Simulation summary

EAM (force field) predicts that δ-Al3Ni2(11-20) (slab thickness = 8.0 Å) has an E_surf of 1.59 J m⁻².

DFT (r2SCAN) gives the (11-20) surface plane of vanadium manganese cobalt silicide V2Mn3CoSi2 (No. 160) (slab thickness = 9.9 Å) (remark: doubtful) a calculated band gap of 0.00 eV.

mBEEF predicts that a film, in (11-20) orientation, of intermetallic LaY4Al2 (film thickness ~8 Å, plane indexed on the ordered lattice) has an E_vac − EF of 3.44 eV.

PET-OMAD-S (machine-learned potential) gives the (010) surface plane of barium magnesium fluoride BaMgF4 (No. 63) (slab thickness = 14.4 Å) an E_surf of 0.25 J m⁻².

DFT (PBEsol) predicts that ordered Li3Ta0.5Nb0.5O4 (No. 2) has an average nearest-neighbor distance around Nb (CN = 6) of 1.995 Å.

DFT (r2SCAN) predicts that a W-on-Sc substitution (W_Sc) in As1 Sc2 Se1 (No. 194) (substitution level 1/16) has a near-Fermi-level density of states (DOS, window half-width ≈ 0.4 eV) of 0.386 states/eV per atom.

DFT (r2SCAN) gives intermetallic CuZn3Ga(100) (No. 63) (slab thickness = 6.4 Å) (remark: doubtful) a near-Fermi-level density of states (DOS, window half-width ≈ 0.2 eV) of 0.367 states/eV per atom.

hybrid DFT (HSE06) gives the cesium manganese bromide CsMnBr3 (No. 194) (remark: not the ground state) a maximum site-projected spin moment of 4.618 Bohr magnetons. Experiment gives it an ordered moment of 3.3 μB (for Mn, extrapolated to 0 K, by neutron scattering).

DFT (r2SCAN) gives Ag17PdZn2Al4 (I4mm) a near-Fermi-level density of states (DOS, window half-width ≈ 0.4 eV) of 0.297 states/eV per atom.

hybrid DFT (HSE06) gives Ba3 Bi2 Na3 P1(10-10) (No. 189) (slab thickness = 21.7 Å) a calculated band gap of 0.71 eV.

DFT (PBEsol) predicts that ordered In0.6Ga0.4P0.4As0.6 (No. 8) has a cell volume per atom of 24.7 Å^3/atom.

DFT (PBEsol) predicts that Al4 N3 P1 (No. 221) has a compression modulus of 190 GPa.

DFT (r2SCAN) gives the (100) surface of CrRu2 (Pnma) (10.3 Å film) a mean NN distance of 2.444 Å, a film thickness measured between the outermost atomic centers of 9.621 Å and a shortest interatomic distance d_min of 2.341 Å.

DFT (r2SCAN) gives a Fe-on-Ti substitution (Fe_Ti) in calcium titanium oxide CaTi2O4 (No. 63) (substitution level 1/12) a ΔE_sub of 2.96 eV.

DFT (LDA) predicts that the (100) surface plane of titanium nickel nitride Ti6Ni2N (No. 12) (slab thickness = 20.1 Å) has a near-Fermi-level density of states (DOS, window half-width ≈ 0.2 eV) of 1.067 states/eV per atom.

DFT (r2SCAN) predicts that neutral As on the Ga site (As_Ga) in ordered Ga0.5Al0.5As (No. 8) (40-atom host supercell, chemical potentials taken from the elemental phases) (remark: doubtful: it includes the strain energy of another functional's geometry) has an E_f of 0.57 eV.